With BEEF-vdW, we obtain for a (100) slab of tetragonal Fe₂PtNi (I4/mmm, #139) (film 5.5 angstroms in thickness) a magnetic moment per atom of 1.76 μ_B/atom.
Calculations on tetragonal Rb₂NiBr₅ (I4mm, #107) with DFT (r2SCAN) yield an electron effective mass m* of 2.10 m_e.
Calculations on orthorhombic Cu₄In₄SeS₇ (Imm2, #44) with DFT (r2SCAN) yield a median energy of optical excitations of 4.496 eV and an enthalpy of mixing ΔH_mix from the P4̄m2 end members CuInS₂ and CuInSe₂ of 3.329 meV atom⁻¹.
Calculations on a neutral Sn interstitial in SiSn (P2/m) (24-atom cell) with DFT-PBEsol yield a displacement d_max of the most displaced host atom of 1.981 Å.
Calculations on the (11-20) surface of Sc2PAs (P63/mmc) (3.8 Å film) with hybrid DFT (HSE06) (remark: doubtful: this k-mesh is coarse for a metal) yield an ionization potential (IP) of 6.04 eV.
In experiments on SnSSe (alloy, P-3m1), the band gap is 1.59 eV (nanostructure, diffuse reflectance). Calculations on SnSSe (C2/c) with HSE06+D3 yield a calculated E_g of 1.86 eV.
With PET-OMat-S (machine-learned potential), we obtain for Sc2Ti2Cu8InGa3 (I4/mmm) a shear sound speed (polycrystalline) of 1.718 km/s and a Debye temperature from elastic constants of 233.0 K.
Calculations on substitutional arsenic on the tin site (As_{Sn}) (next to 2 Si and 2 Sn) in triclinic Sn₂GeSi₁₁ (P1, #1) (site fraction 1/4) with SevenNet-l3i5 (machine-learned potential) yield a substitution energy of -0.22 eV.
Calculations on a neutral missing aluminum atom (V_{Al}) (site 1 of 9) in trigonal PtNiAl₃ (P3m1, #156) (relative to the pure elements, supercell of 45 atoms) with r²SCAN+rVV10 yield a formation energy of 3.55 eV.
Calculations on tetragonal SrLa₄Pt₄ (I4/m, #87) with SevenNet-l3i5 (machine-learned potential) yield an elastic stiffness constant C44 of 7.29 GPa, a Poisson's ratio (Voigt–Reuss–Hill average) of 0.389, a longitudinal wave velocity of the polycrystalline aggregate of 2.732 km/s, a shear sound speed (polycrystalline) of 1.166 km/s and a Debye temperature from elastic constants of 123.8 K.
Experiment gives CaBe2N2 (I4/mcm) a = 5.561, c = 6.88 Å (diffraction). Calculations on tetragonal CaBe₂N₂ (I4/mcm, #140) with hybrid DFT (HSE06) yield a unit-cell parameter a of 5.524 Å, a lattice parameter c of 6.856 Å, a ρ_calc of 2.734 g cm⁻³, a mean NN distance of 1.813 Å and a shortest interatomic distance of 1.598 Å.
Calculations on orthorhombic Cd₂HgZnTe₄ (Pmm2, #25) with DFT (r2SCAN) yield a unit-cell parameter a of 4.549 Å, a length of lattice vector b of 9.110 Å and a lattice parameter c of 6.467 Å.